Simulation summary

chalcopyrite AgAlS2 | SevenNet-l3i5 (machine-learned potential) | volume: 21.7 Å3/atom [expt.: volume 20.80 Å³/atom (diffraction)]
Ba2InO3F (P4/nmm) | GW (G0W0 from HSE06) | computed minimum direct band gap: 5.098 eV
potassium lithium beryllium phosphide KLiBe2P2 (#164) | GGA-PBEsol | enthalpy of formation: -0.49 eV atom⁻¹
BaGa3Al4 (P4/mmm) | GGA-PBEsol | density of states within about 0.2 eV of the Fermi energy: 0.230 states/eV per atom